{"compound": "Rb₃RhClF₅", "space_group": "Cm", "method": "PBEsol", "mean atomic volume [Å³/atom]": 23.7}
{"compound": "NiAg₂Mn₂O₆", "space_group": "R3", "system": "at 6 GPa", "method": "r2SCAN+rVV10", "magnetic moment [μB/atom]": 0.18}
{"compound": "MnCoPd₂Ni₂", "space_group": "P2/m", "system": "+1.5% uniaxial strain along [010], other dimensions held", "method": "HSE06", "calculated energy band gap [eV]": 0.00}
{"compound": "FePbGe", "space_group": "Ima2", "system": "on the lattice of FeSnPb", "method": "PBEsol+DMFT", "largest long-lived d-shell local moment in the paramagnetic state [μB]": 1.913, "maximum instantaneous local moment of a d shell [μB]": 2.394, "quasi-particle mass in units of the bare band mass": 4.999}
{"compound": "ordered MgSe₀.₁₂₅Te₀.₈₇₅", "space_group": "Fmm2", "method": "DD-RSH-CAM", "calculated energy band gap [eV]": 3.52}
{"compound": "CaN₆", "space_group": "Fddd", "system": "-1.2% biaxial strain in the (100) plane", "method": "PBEsol", "mean atomic volume [Å³/atom]": 12.8}
{"compound": "hexagonal diamond silicon", "system": "+0.75% shear strain between [0001] and [1-100]", "method": "PBEsol", "remark": "doubtful", "electron effective mass m* [m_0]": 0.27, "measured": "unstrained Si (phase not stated): electron mass 0.19 m_e (smallest effective mass)"}
{"compound": "MgZn2Se2Te", "space_group": "P3m1", "method": "LDA", "remark": "doubtful: it includes the strain energy of another functional's geometry", "ΔHf [eV atom⁻¹]": -0.69}
{"compound": "Ir2InB", "space_group": "Cmcm", "system": "+0.5% uniaxial strain along [010]", "method": "PBEsol", "energy relative to the unstrained structure [meV atom⁻¹]": 0.271, "tension-positive uniaxial stress [GPa]": 1.297}
{"compound": "HfInS₂", "space_group": "R3̄m", "method": "r2SCAN+rVV10", "mean atomic volume [Å³/atom]": 24.0}
{"compound": "Ti₅Co₃", "space_group": "P4/mmm", "system": "at 9 GPa", "method": "PBEsol", "magnetic moment [μB/atom]": 0.04}
{"compound": "carbon diselenide (CSe₂)", "space_group": "Pnma", "method": "PBEsol", "harmonic average of the effective mass of holes over crystal directions [m_0]": 1.103}
{"compound": "C₂H₁₈CdN₂O₁₂S₂", "space_group": "P1̄", "method": "r2SCAN+D3(BJ)", "mean atomic volume [Å³/atom]": 8.8, "measured": "volume 9.09 Å³/atom (293 K, diffraction)"}
{"compound": "C₁₄H₁₄Cl₂ZnN₂O", "space_group": "P1̄", "system": "on the lattice of C14H14Cl2HgN2O", "method": "r2SCAN+D3(BJ)", "remark": "doubtful", "electron effective mass m* [m_0]": 7.77}
{"compound": "V₂NbB₄", "space_group": "Immm", "method": "PBEsol", "calculated energy band gap [eV]": 0.00}
{"compound": "AsS2", "space_group": "C2/m", "method": "r2SCAN+D3(BJ)", "calculated energy band gap [eV]": 1.22}
{"compound": "ordered Sn₀.₂₅Si₀.₇₅Te₂", "space_group": "C2", "method": "PBE0", "calculated smallest direct gap [eV]": 2.511}
{"compound": "YS2", "space_group": "P21/c", "method": "PET-OMat-S (machine-learned potential)", "mean atomic volume [Å³/atom]": 20.2}
{"compound": "C17H10FN3O2", "space_group": "P-1", "system": "at 4.5 GPa", "method": "r2SCAN+D3(BJ)", "remark": "doubtful: the cell isn't fully relaxed", "wavenumber of the lowest-lying optical phonon at the Brillouin zone centre (negative if imaginary) [cm⁻¹]": 44.50}
{"compound": "SrCu₂O₂", "space_group": "I4₁/amd", "system": "on the lattice of BaCu2O2", "method": "mBJ", "calculated smallest direct gap [eV]": 1.982, "measured": "SrCu2O2 (I41/amd): band gap 3.2 eV (p-type)"}
{"compound": "Ta3Nb4Fe", "space_group": "P4/mmm", "system": "spins alternating (110) planes", "method": "PBEsol", "remark": "doubtful: differences from other cells or methods may come from unequal k-meshes, smearings or other settings", "energy relative to the ferromagnetically initialized state [meV per Fe atom]": 47.82}
{"compound": "YP", "space_group": "Cmcm", "method": "r2SCAN", "ρ [g/cc]": 4.427, "mean nearest-neighbour distance [Å]": 2.802, "lattice parameter a [Å]": 3.810, "cell parameter along the b axis [Å]": 11.31, "length of lattice vector c [Å]": 4.172, "avg. NN distance at the P site (2 neighbors) [Å]": 2.814, "measured": "YP (Fm-3m): density 4.388 g/cm³ (X-ray)"}
{"compound": "Mg₃Zn₃S₂Se₄", "space_group": "P3m1", "method": "LDA", "mean atomic volume [Å³/atom]": 22.2}
{"compound": "TaSn₂S₂Se₄", "space_group": "C2/m", "method": "r2SCAN+rVV10", "mean atomic volume [Å³/atom]": 24.5}